Calculated properties

zinc-blende BP; DFT-PBEsol; mean electronic relative permittivity: 9.336 [experiment: electronic permittivity = 7.8 (300 K)]
hcp Pt (P6<sub>3</sub>/mmc, no. 194), (0001) biaxial strain, ε = +3%; EAM (force field); energy relative to the unstrained cell: 20.39 meV/atom; mean in-plane stress, positive in tension: 7.147 GPa
Y3Sc2Al3N8 (Cm); PET-OMat-S (machine-learned potential); volume: 12.5 Å³ per atom
antifluorite Li2S (Fm-3m), +2% biaxial strain in the (001) plane; AM05; volume: 15.9 Å³ per atom [experiment: unstrained Li2S (Fm-3m): volume = 15.62 Å³/atom (diffraction)]
B<sub>3</sub>CaMnO<sub>7</sub> (Cmme, no. 67); PBE+U; largest spin moment on one atom: 3.880 μB
ordered Hf<sub>0.5</sub>Zr<sub>0.25</sub>Ti<sub>0.25</sub>Se<sub>2</sub> (P-42m, no. 111); DFT (LDA); energy of formation: -1.02 eV per atom
Cd<sub>3</sub>In<sub>2</sub>O<sub>8</sub>Si (Cm, no. 8); DFT (LDA); energy of formation: -1.68 eV per atom
HfSSe (P3m1, no. 156), -1% strain applied along the [11-20] axis; PBE+D3(BJ); mean transverse strain: 0.173 %